DFT results

Crystal; Space group; System; Theory; Remark; Result; lab value
hexagonal ZnMgO2; P-6m2; pressure: 1.5 GPa; r2SCAN+D3(BJ); -; computed direct gap E_g,dir 2.584 eV; ZnMgO2 (alloy, P63mc): band gap = 4.5 eV (film)
trigonal W2Ta2CN3; P3m1; -; MACE-MPA-0 (machine-learned potential); without LO-TO splitting; highest Γ-point phonon frequency 504 cm^-1; -
hexagonal NbS (niobium monosulfide); P-6m2; (10-10)-plane biaxial strain: +1%; PBEsol+DMFT; -; "largest long-lived d-shell local moment in the paramagnetic state 0.121 μB; highest instantaneous on-site magnetic moment of the d electrons 1.720 μB; mass enhancement factor 1.121"; -
hexagonal Ba3As2Sb; P-62m; -; PET-OMAD-S+D3(BJ) (machine-learned potential); -; cell volume per atom 35 Å³/atom; -
rutile-type zirconia; P42/mnm; (001)-plane biaxial strain: +2%; WC; -; computed energy gap 3.5 eV; unstrained ZrO2 (phase not stated): band gap = 5.8 eV
ZrIr2In; Pmmm; -; PBEsol; without LO-TO splitting; highest Γ-point phonon frequency 254 cm^-1; -
griceite (lithium fluoride); -; (110)-plane biaxial strain: +0.8%; LDA; -; cell volume per atom 8 Å³/atom; unstrained LiF (Fm-3m): volume = 8.17 Å³/atom (diffraction)
rhombohedral Hg3Cd5Se4Te4; R3m; -; MACE-MPA-0 (machine-learned potential); -; "single-crystal elastic constant C44 10.94 GPa; Hill-averaged Poisson ratio 0.339; isotropic aggregate V_P 2.950 km/s; v_t (polycrystal) 1.455 km/s; Debye temperature from elastic wave velocities 150.4 K"; -
trigonal Cd3MgS3Se; P3m1; pressure: 1 GPa; r2SCAN+D4; -; "minimum optical phonon frequency ω_min at the Γ point (imaginary modes negative) 30.72 cm^-1; average ε_∞ 5.135; mean long-wavelength refractive index 2.266"; -
tetragonal LiNaK2Te2; P-4m2; -; PBEsol; -; "single-crystal elastic constant C33 29.51 GPa; single-crystal elastic constant C44 9.37 GPa; Hill-averaged Poisson ratio 0.273; isotropic aggregate V_P 3.245 km/s; v_t (polycrystal) 1.812 km/s; Debye temperature from elastic wave velocities 189.4 K"; -
monoclinic ScYO4; Cm; pressure: 3 GPa; PBEsol; -; minimum optical phonon frequency ω_min at the Γ point (imaginary modes negative) 166.3 cm^-1; -
Cs2VI3F; Immm; +1% uniaxial strain along [010]; PET-OMat-S (machine-learned potential); -; minimum optical phonon frequency ω_min at the Γ point (imaginary modes negative) 27.55 cm^-1; -
rhombohedral Pb4GeS4Se; R3m; -; PBEsol; without LO-TO splitting; highest Γ-point phonon frequency 237 cm^-1; -
rhombohedral In7N3Sb4; R3; -; optB86b-vdW; -; electronic density of states near the Fermi level (within about 0.4 eV) 0.223 states/eV per atom; -
tetragonal RhFeBaP2; I-4m2; -0.5% uniaxial strain parallel to [001]; PBEsol; -; cell volume per atom 18 Å³/atom; -
beta-tin; I41/amd; -3.6% uniaxial deformation along [100], cell otherwise fixed; PBEsol; -; "electronic density of states near the Fermi level (within about 0.2 eV) 0.442 states/eV per atom; Fermi velocity averaged over the Fermi surface 13.10 10⁵ m/s; intraband plasma frequency ω_p (isotropic average) 9.309 eV; directionally averaged resistivity–mean free path product 8.197 10⁻¹⁶ Ω m²; uniaxial stress (+ tensile, − compressive) -2.569 GPa"; -